- FePt5 (P-62m): MEAM (force field) GH 76.22 GPa, aggregate Young's modulus Y (VRH) 209.1 GPa, C11 386.6 GPa, C12 227.3 GPa, C13 204.7 GPa, C33 393.7 GPa
- BeZnSe2 (010) (Pmc2_1), 6.6 Å thick film: r2SCAN surface energy γ 0.45 J/m²
- Ag5CuAl4 (Pm), neutral Ag vacancy defect (site 5 of 5), 40-atom cell, chemical potentials of the pure elements: PBEsol E_f 0.98 eV
- La2Sc (R32), Sr substituting for La (next to 6 La and 6 Sc), 1 in 16: r2SCAN+SOC average DOS within approximately ±0.4 eV of the Fermi level 1.510 states/eV per atom
- YNi2Sb2 (100) (P4/nmm), 4.4 Å thick film: HSE06 average DOS within approximately ±0.2 eV of the Fermi level 0.394 states/eV per atom
- MgLaCu2Ga2 (11-20) (P-3m1), 8.5 Å thick film: r2SCAN computed energy gap 0.00 eV
- ordered Y2Si1.5Ge1.5 (Cm): PET-OMAD-S (machine-learned potential) K0 81 GPa
- Zr2Ag2InSn3 (Fmmm): PET-OMat-S (machine-learned potential) GH 27.61 GPa, aggregate Young's modulus Y (VRH) 74.27 GPa, highest Gamma-point phonon wavenumber of the calculated cell 197.5 cm^-1, ZrAgIn2–ZrAgSn2 mixing energy (P4/mmm endmembers as reference) -10.91 meV/atom, ν (Hill average) 0.345, speed of sound (longitudinal, polycrystalline) 3.736 km s⁻¹
- BiGaO3 (Pmc2_1), Sn-for-Bi substitution, substitution level 1/6: HSE06 computed energy separation between the highest filled and lowest empty states 1.307 eV, cell spin magnetic moment 1 μB, maximum atom-resolved spin moment 0.396 μB
- Li2NiO2, (0001) slab, t ≈ 10 Å, outermost Li atoms replaced with Ag: HSE06 computed energy gap 0.00 eV
- ordered In0.2Al0.8As0.6Sb0.4 (010) (Cm), 4.2 Å thick film: HSE12 (remark: doubtful: it includes the strain energy of another functional's geometry) surface energy γ 0.54 J/m²
- AlIn2Se3 (P1), free-standing 2D crystal, thickness 1 layer: TM (remark: doubtful: it includes the strain energy of another functional's geometry) formation energy per atom -0.53 eV/atom
- MgHg5SeTe5 (Cm): r2SCAN formation energy per atom -0.35 eV/atom
- orthorhombic UB2C: HSE06 (remark: doubtful: it includes the strain energy of another functional's geometry) formation energy per atom -0.45 eV/atom
- L12 NbRu3 (Pm-3m), In substituting for Nb, 1 in 8: TM (remark: doubtful: it includes the strain energy of another functional's geometry) substitution energy E_sub 1.87 eV
- η-AuSn4 (Ccce): PET-MAD-S 1.6 (machine-learned potential) volume per atom 25.6 Å³ per atom [experimental value: AuSn4 (Aea2): volume 24.84 Å³/atom (diffraction)]